Simulation summary

| Compound | Symmetry | experimental value | Functional | Remark | Formation energy from the elements [eV per atom] |
|---|---|---|---|---|---|
| CsKPt2O4 | #38 | - | r²SCAN | - | -1.02 |
| Fe8Ga | #139 | - | r²SCAN | - | -0.04 |
| ZrTaIr2 | P4/mmm | - | optB88-vdW | doubtful: it includes the strain energy of another functional's geometry | -0.71 |
| Ba2PdGa2 | #12 | - | PET-MAD-S 1.6 (machine-learned potential) | - | -0.60 |
| Co5PdHfGe4 | Amm2 | - | r²SCAN | - | -0.20 |
| ordered In0.25Al0.75Sb | #160 | - | HSE06 | - | -0.26 |
| In5PAs3Sb | #44 | - | PET-OMat-S (machine-learned potential) | - | -0.19 |
| Si6CSn3Ge2 | #5 | - | rSCAN | doubtful: it includes the strain energy of another functional's geometry | 0.28 |
| BaTiO3 | #12 | BaTiO3 (P4mm): formation enthalpy = -1660 kJ/mol (298 K, Barin's thermochemical tables) | HSE06 | - | -3.16 |
| Ba4H4Se4I3Br | #8 | - | HSE06 | doubtful: it includes the strain energy of another functional's geometry | -1.41 |
| Ba4Mg4SiGe3 | Pm | - | PBEsol | - | -0.49 |
| Fe5CoPd4 | #47 | - | r²SCAN | - | -0.09 |
| GdSeO3Cl | #62 | - | rMS-RPBEl | doubtful: it includes the strain energy of another functional's geometry | -1.87 |
| ordered Ba0.5Sr0.5Al | #63 | - | MACE-MPA-0 (machine-learned potential) | - | -0.18 |
| Mg4TaNbO9 | #158 | - | SCAN | doubtful: it includes the strain energy of another functional's geometry | -3.13 |
| MgZr4Cu | #123 | - | TM | doubtful: it includes the strain energy of another functional's geometry | -0.05 |